First-principles data

| Formula | Symmetry | System | Functional | Average volume per atom [Å³/atom] | experiment |
|---|---|---|---|---|---|
| rutile GeO2 | P42/mnm | uniaxial strain ∥ [001]: -1.5% | LDA | 9 | unstrained GeO2 (P42/mnm): volume = 9.21 Å³/atom (diffraction) |
| tetragonal InSc2YN4 | I-4m2 | +2.4% (110) biaxial strain | PBE | 13 | - |
| rhombohedral WHfLi2O6 | R3 | uniaxial strain ∥ [0001]: -1.5% | PBE | 11 | - |
| tetragonal ordered PbSnTe0.5S0.5Se | P4/mmm | -0.75% (100) biaxial strain | LDA | 27 | - |
| rhombohedral ordered Ga0.75Al0.25Sb | R3m | uniaxial strain ∥ [0001]: +2% | PET-OMat-S (machine-learned potential) | 30 | - |
| hexagonal PtIr3Cu6 | P-6m2 | +2.4% (0001) biaxial strain | PET-OMAD-S (machine-learned potential) | 13 | - |
| Ba2SrHf3O9 | P4/mmm | - | PBE | 15 | - |
| tetragonal ReLa2O5 | P4/n | - | r2SCAN+D3(BJ) | 15 | - |
| tetragonal Dy2O2Te | I4/mmm | - | PBE | 20 | volume = 19.09 Å³/atom (diffraction) |
| CuAu-ordered GaP0.5As0.5 | P-4m2 | -3% (001) biaxial strain | r²SCAN | 21 | - |
| hexagonal Au5Sr | P6/mmm | - | r²SCAN | 21 | volume = 21.10 Å³/atom (diffraction) |
| zinc-blende AlAs | F-43m | - | PBE | 24 | volume = 22.67 Å³/atom (diffraction) |
| rock-salt HfN | Fm-3m | - | MS2 | 11 | volume = 11.53 Å³/atom (diffraction) |
| monoclinic AlBN2 | C2/m | - | rev-vdW-DF2 | 11 | - |
| tetragonal Ni3CoSi8 | P4/mmm | - | r²SCAN | 13 | - |
| MgCdIn4Se8 | F-43m | - | LDA | 26 | - |